Crystal & Space group & Case & Method & Remark & Result & observed \\
\hline
HgZn₃STe₃ & #160 & - & Stillinger-Weber (force field) & - & volume per atom 27.1 A^3/atom & - \\
RuPt₂Al₄ & #166 & - & DFT (LDA) & doubtful: it includes the strain energy of another functional's geometry & formation energy per atom -0.96 eV/atom & - \\
WNi₂ & #71 & (001) biaxial strain, ε = +2% & hybrid DFT (HSE06) & - & average DOS within approximately ±0.2 eV of the Fermi level 0.418 states/eV per atom; average Fermi velocity 6.124 10⁵ m/s; energy relative to the unstrained structure 15.63 meV/atom; average in-plane stress (tensile positive) 10.20 GPa & - \\
BaRuCoAs₂ & #119 & - & DFT-PBEsol & - & average DOS within approximately ±0.2 eV of the Fermi level 0.497 states/eV per atom; isotropic shear modulus μ (Hill approximation) 48.11 GPa; Hill-averaged Young's modulus 122.0 GPa; second-order elastic constant C11 170.9 GPa; second-order elastic constant C12 61.40 GPa; second-order elastic constant C13 59.47 GPa & - \\
MgLa₃O & #221 & - & PET-OMAD-S (machine-learned potential) & - & longitudinal acoustic velocity (polycrystalline average) 3.638 km s⁻¹; polycrystalline transverse sound velocity 1.706 km s⁻¹; Debye temperature from elastic constants 192.0 K & - \\
ZnScSe2 & R-3m & - & hybrid DFT (HSE06) & - & volume per atom 20.7 A^3/atom & - \\
wurtzite CdSe & - & - & PBEsol+D3 & without LO-TO splitting & highest phonon wavenumber at q = 0 (without LO–TO splitting) 196 cm⁻¹ & - \\
Sc₂Cu₃Zn & #164 & - & PET-OMat-S (machine-learned potential) & without LO-TO splitting & highest phonon wavenumber at q = 0 (without LO–TO splitting) 245 cm⁻¹ & - \\
Ta₂W₂Nb & #107 & - & HSE12s & - & computed bandgap 0.00 eV & - \\
ZrNb₂C₂ & #166 & - & PBEsol+DMFT & - & long-time d-shell moment in the paramagnet (maximum over sites) 0.000 μB; largest unscreened (instantaneous) d-shell local moment 1.667 μB; mass enhancement m*/m 1.057 & - \\
Al₂PSb & #26 & - & HISS & - & computed bandgap 1.74 eV & - \\
Mg₂AlGa₃O₈ & #166 & - & DFT (r2SCAN) & - & static ε_r 9.2 & - \\
YHfNO₂ & #24 & cell parameters taken from ScHfNO₂ & hybrid DFT (HSE06) & - & computed bandgap 3.52 eV & - \\
Mo₄CoP & #97 & - & DFT (r2SCAN) & - & electrical resistivity at 300 K 137.1 μΩ cm & - \\
PtGeTe & #198 & - & PET-MAD-S 1.6 (machine-learned potential) & - & formation energy per atom -0.50 eV/atom & - \\
GaAlTe3 & R3c & - & DFT-PBEsol & without LO-TO splitting & highest phonon wavenumber at q = 0 (without LO–TO splitting) 260 cm⁻¹ & - \\
CaTa₂O₆ & #123 & - & MACE-MPA-0 (machine-learned potential) & - & volume per atom 13.8 A^3/atom & CaTa2O6 (Pnma): volume 12.41 Å³/atom (diffraction) \\
Al₄NP₂Sb & #115 & - & DFT (LDA) & - & lowest zone-centre optic mode frequency (negative when imaginary) 63.92 cm⁻¹ & - \\
LiBeZrAu & #216 & - & SCAN+rVV10 & - & CBM effective mass 1.03 m₀ & - \\
KNaZrCl6 & I-4 & - & AM05 & doubtful & CBM effective mass 2.56 m₀ & - \\
RbMg4P2As & P4/mmm & +1.2% uniaxial strain along [100] & DFT (LDA) & without LO-TO splitting & highest phonon wavenumber at q = 0 (without LO–TO splitting) 357 cm⁻¹ & - \\
Sr₂AuP & #166 & - & DFT-PBEsol & - & CBM effective mass 0.21 m₀ & - \\
KSnAs & #160 & - & hybrid DFT (HSE06) & - & computed lowest direct bandgap 1.061 eV & - \\
HfPdZnSi₂ & #119 & - & DFT (r2SCAN) & - & volume per atom 15.2 A^3/atom & - \\
C15 LaNi₂ & #227 & - & PBEsol+DMFT & - & long-time d-shell moment in the paramagnet (maximum over sites) 0.048 μB; largest unscreened (instantaneous) d-shell local moment 1.026 μB; mass enhancement m*/m 1.311 & - \\
Pb5Se3Te2 & Immm & at 1 GPa & MACE-MPA-0 (machine-learned potential) & without LO-TO splitting & highest phonon wavenumber at q = 0 (without LO–TO splitting) 164 cm⁻¹ & - \\
Pb₂Cd₂S₃Te & #6 & +4.5% strain applied along the [010] axis & r2SCAN+SOC & - & energy relative to the unstrained structure 6.102 meV/atom; stress along the uniaxial loading direction (positive for tension) 1.401 GPa & - \\
CaSbO₂Cl & #11 & - & DFT (r2SCAN) & - & lowest zone-centre optic mode frequency (negative when imaginary) 87.54 cm⁻¹; orientationally averaged electronic relative permittivity ε_r,∞ 3.650; static refractive index n(0) averaged over directions 1.910 & - \\
L12 TiCo₃ & - & (111) biaxial strain, ε = -2.4% & MEAM (force field) & - & lowest zone-centre optic mode frequency (negative when imaginary) 172.7 cm⁻¹ & - \\
Hg₂SSe & #122 & - & DFT-PBEsol & - & volume per atom 27.2 A^3/atom & - \\
CdSiP₂ chalcopyrite & - & P = 2 GPa & DFT (r2SCAN) & - & volume per atom 20.7 A^3/atom & - \\
thortveitite-type Sc₂Ge₂O₇ & - & ε_biax = +1.5% in the (100) plane, all other strains zero & hybrid DFT (HSE06) & - & lowest zone-centre optic mode frequency (negative when imaginary) 67.21 cm⁻¹ & - \\